Computed values

SG4 gives hexagonal OsB a density of states N(E) averaged over approximately EF ± 0.2 eV of 0.265 states/eV per atom and a mean Fermi velocity ⟨vF⟩ of 7.428 10⁵ m/s.
DFT-HSE06 gives NaAg3ZrS4 (P-43m) a theoretical Eg (direct) of 2.979 eV, a hole effective mass (harmonic mean over directions) of 0.759 m₀, a Voigt–Reuss–Hill shear modulus of 14.10 GPa, a VRH-averaged elastic modulus E of 36.78 GPa, an elastic tensor component C11 of 60.18 GPa and an elastic tensor component C12 of 16.87 GPa.
DFT-PBEsol gives Mg2PbSiSb4 (I-4) (-1.6% biaxial strain in the (001) plane) a lowest optical phonon frequency at Γ (imaginary shown as negative) of 29.86 cm⁻¹.
DFT-HSE06 predicts that B₄P₂AsSb (Amm2) (5 GPa) has a theoretical band gap of 1.25 eV.
HISS gives CaCdAl₈O₁₄ (C2) (-0.75% strain applied along the [010] axis) a theoretical Eg (direct) of 6.238 eV.
PET-OMAD-S (machine-learned potential) predicts that Hf₂In₂N (R3̄m) (8 GPa) has a mean atomic volume of 17.1 Å³ per atom.
revTPSS gives CsNa₂RhCl₆ (R3̄) (remark: doubtful: it includes the strain energy of another functional's geometry) a formation enthalpy of -1.42 eV per atom.
DD-RSH-CAM predicts that Sr₆Bi₃IBr₂ (C2/m) (+4.5% biaxial strain parallel to (001)) has a theoretical band gap of 1.70 eV.
optB88-vdW gives Ga4BiSb3 (P-43m) (remark: doubtful: the pseudopotential, basis or grid may have caused an error) a highest phonon frequency at q = 0 for the cell used in the calculation of 212.1 cm⁻¹.
DFT-PBEsol predicts that Cu2Ge3S2Se3 (R3m) (at 0.5 GPa) has a density of states N(E) averaged over approximately EF ± 0.2 eV of 0.460 states/eV per atom.
DFT-HSE06 gives bcc Sr a theoretical band gap of 0.00 eV. In the lab, Sr (phase not stated) shows a band gap of 0 eV (metallic, no gap).
N12 predicts that CdSc₂S₄ (P4̄2m) has a static εr of 9.6.
DFT-r2SCAN predicts that Tl₂SiSe₃ (P1̄) (-0.8% biaxial strain parallel to (001)) has a strain energy Es of 0.422 meV/atom and an average of the two in-plane principal stresses (tension taken as positive) of -0.267 GPa.
DFT-r2SCAN predicts that AgMgRhH6 (F-43m) has a static εr of 18.9.
DFT-PBEsol predicts that Sr₂TaNO₃ (Cmcm) (-3.6% biaxial strain parallel to (010)) (remark: doubtful) has a static εr of 83.0.
PBEsol+SOC predicts that VMo₃ (Fm3̄m) has a density of states N(E) averaged over approximately EF ± 0.2 eV of 0.532 states/eV per atom and a mean Fermi velocity ⟨vF⟩ of 6.262 10⁵ m/s.
SG4 gives KRb₃Br₄F₄ (Amm2) a direction-averaged optical dielectric constant of 2.795 and a n∞ (orientational average) of 1.672.
DFT-r2SCAN gives LaTaO₄ (Cmc2₁) (-1.2% biaxial strain parallel to (010)) a mean atomic volume of 13.5 Å³ per atom. Experiment gives unstrained LaTaO4 (Cmc21) a volume of 13.70 Å³/atom (diffraction).
r²SCAN+D3(BJ)-ATM gives Mg₂Ta₂O₇ (Fd3̄m) a lowest optical phonon frequency at Γ (imaginary shown as negative) of -124.7 cm⁻¹, a direction-averaged optical dielectric constant of 4.557, a n∞ (orientational average) of 2.135 and a signed birefringence (nε − nω) of 0.000.
DFT-r2SCAN gives RbBrCl2 (R-3m) a hole effective mass (harmonic mean over directions) of 1.984 m₀, a Voigt–Reuss–Hill shear modulus of 6.45 GPa, a VRH-averaged elastic modulus E of 16.78 GPa, an elastic tensor component C11 of 23.25 GPa and an elastic tensor component C12 of 11.26 GPa.
DFT-HSE06 gives NbTaS₃Se (P3m1) a theoretical band gap of 0.00 eV.
SCAN+rVV10 predicts that black P (remark: doubtful: the gap is so narrow that the bands may be crossed or inverted) has a theoretical band gap of 0.12 eV. When it is measured, the band gap is 0.3 eV (black phosphorus, direct).
HISS+SOC predicts that Cu2InAuSn2 (P-4m2) has a mean atomic volume of 20.0 Å³ per atom.
DFT-r2SCAN predicts that Sr4Ca2P3At3 (C2/m) has a formation enthalpy of -1.67 eV per atom.